First-principles data

Q: What does r2SCAN, from the optical spectrum give for Mg4Zr12C3N13 [R-3m]?
A: The plasma frequency of the conduction electrons is 4.81 eV.

Q: What does r2SCAN, from the optical spectrum give for Y$_{5}$As$_{3}$ [P6$_{3}$/mcm, no. 193]?
A: The plasma frequency of the conduction electrons is 2.58 eV.

Q: What does r2SCAN, from the optical spectrum give for AlTi$_{7}$N$_{8}$ [P4/mmm, no. 123]?
A: The plasma frequency of the conduction electrons is 6.12 eV.

Q: What does r2SCAN, from the optical spectrum give for SrPr3Te4 [Pm-3m]?
A: The plasma frequency of the conduction electrons is 4.76 eV.

Task: estimate the r2SCAN, from the optical spectrum result for Tb$_{8}$P$_{2}$S$_{7}$ [P$\bar{3}$1m, no. 162].
Answer: plasma frequency of the conduction electrons 3.79 eV

Q: What does r2SCAN, from the optical spectrum give for Cs$_{6}$O [Fd$\bar{3}$m, no. 227] (wavelength: 633, thickness: 10)?
A: The plasma frequency of the conduction electrons is 1.47 eV.

Q: What does r2SCAN, from the optical spectrum give for MgAlTi6N8 [Fm-3m]?
A: The plasma frequency of the conduction electrons is 5.69 eV.

Task: estimate the r2SCAN, from the optical spectrum result for Pd2Al2GeSi [Pnma].
Answer: plasma frequency of the conduction electrons 5.68 eV

Task: estimate the r2SCAN, from the optical spectrum result for 3R-tantalum(IV) sulfide [R3m, no. 160].
Answer: plasma frequency of the conduction electrons 2.99 eV
In the lab, TaS2 (P63/mmc) shows a plasma energy of 2.98 eV (single crystal, in the basal plane, in-plane reflectivity).

Q: What does r2SCAN, from the optical spectrum give for LiMg$_{2}$SbP [Cm, no. 8]?
A: The plasma frequency of the conduction electrons is 3.75 eV.

Q: What does r2SCAN, from the optical spectrum give for Zr2CN [I41/amd]?
A: The plasma frequency of the conduction electrons is 5.91 eV.

Task: estimate the r2SCAN, from the optical spectrum result for C11b tungsten silicide.
Answer: plasma frequency of the conduction electrons 2.72 eV
As measured, it has a plasma energy of 1.7 eV (in the basal plane, optical).